{"formula": "CrOF3", "sg": "P41", "xc": "r²SCAN+U", "volume per atom [Å³/atom]": 11.8}
{"formula": "MoRhPd₂", "sg": "#160", "xc": "r²SCAN", "volume per atom [Å³/atom]": 14.7}
{"formula": "La₂Ru₂Sn", "sg": "#15", "xc": "r²SCAN", "volume per atom [Å³/atom]": 23.8}
{"formula": "TaSbSe4", "sg": "C2/m", "xc": "r²SCAN+rVV10", "volume per atom [Å³/atom]": 25.6}
{"formula": "Na5BiTe4", "sg": "Immm", "xc": "r²SCAN+rVV10", "volume per atom [Å³/atom]": 33.7}
{"formula": "MgAuIn", "sg": "F-43m", "xc": "r²SCAN", "volume per atom [Å³/atom]": 22.4}
{"formula": "MgTaIr₂", "sg": "#47", "xc": "r²SCAN", "volume per atom [Å³/atom]": 15.5}
{"formula": "C₉H₉N₃O₅", "sg": "#4", "xc": "r²SCAN+rVV10", "volume per atom [Å³/atom]": 9.1}
{"formula": "zinc (Zn)", "sg": "#12", "xc": "r²SCAN", "volume per atom [Å³/atom]": 14.4, "measured": "Zn (P63/mmc): volume = 15.21 Å³/atom (diffraction)"}
{"formula": "BaLaZnAmO5", "sg": "Fmmm", "xc": "r²SCAN", "volume per atom [Å³/atom]": 14.9}
{"formula": "AcGaWO₆", "sg": "#149", "xc": "r²SCAN", "volume per atom [Å³/atom]": 13.8}
{"formula": "CaIrAlSi₂", "sg": "#119", "xc": "r²SCAN", "volume per atom [Å³/atom]": 16.8}
{"formula": "K4SiO4", "sg": "P21/c", "xc": "r²SCAN", "volume per atom [Å³/atom]": 17.5, "measured": "volume = 17.59 Å³/atom (diffraction)"}
{"formula": "Pd₃Pt₇", "sg": "#12", "xc": "r²SCAN", "volume per atom [Å³/atom]": 15.2}
{"formula": "ordered Ba₀.₇₅Ca₀.₂₅F₂", "sg": "#139", "xc": "r²SCAN", "volume per atom [Å³/atom]": 18.1}
{"formula": "Zr2Ni2InSb", "sg": "I-42d", "xc": "r²SCAN", "volume per atom [Å³/atom]": 19.0}
{"formula": "C₂H₁₀K₄N₂OPbSe₄", "sg": "#2", "xc": "r²SCAN+rVV10", "volume per atom [Å³/atom]": 16.7, "measured": "volume = 16.93 Å³/atom (100 K, diffraction)"}
{"formula": "Rb₃Np₃SnS₈", "sg": "#166", "xc": "r²SCAN+rVV10", "volume per atom [Å³/atom]": 29.5}
{"formula": "ZrCo₈Zn₃", "sg": "#156", "xc": "r²SCAN", "volume per atom [Å³/atom]": 12.6}
{"formula": "La₄AuGeN", "sg": "#63", "xc": "r²SCAN", "volume per atom [Å³/atom]": 27.7}
{"formula": "Sr3Cu4", "sg": "Cmcm", "xc": "r²SCAN", "volume per atom [Å³/atom]": 24.2}
{"formula": "Na₃HgF₇", "sg": "#8", "xc": "r²SCAN", "volume per atom [Å³/atom]": 14.0}
{"formula": "CsBeF₃", "sg": "#62", "xc": "r²SCAN", "volume per atom [Å³/atom]": 18.3, "measured": "volume = 18.54 Å³/atom (diffraction)"}
{"formula": "perovskite SrRhO₃", "sg": "#62", "xc": "r²SCAN", "volume per atom [Å³/atom]": 12.1}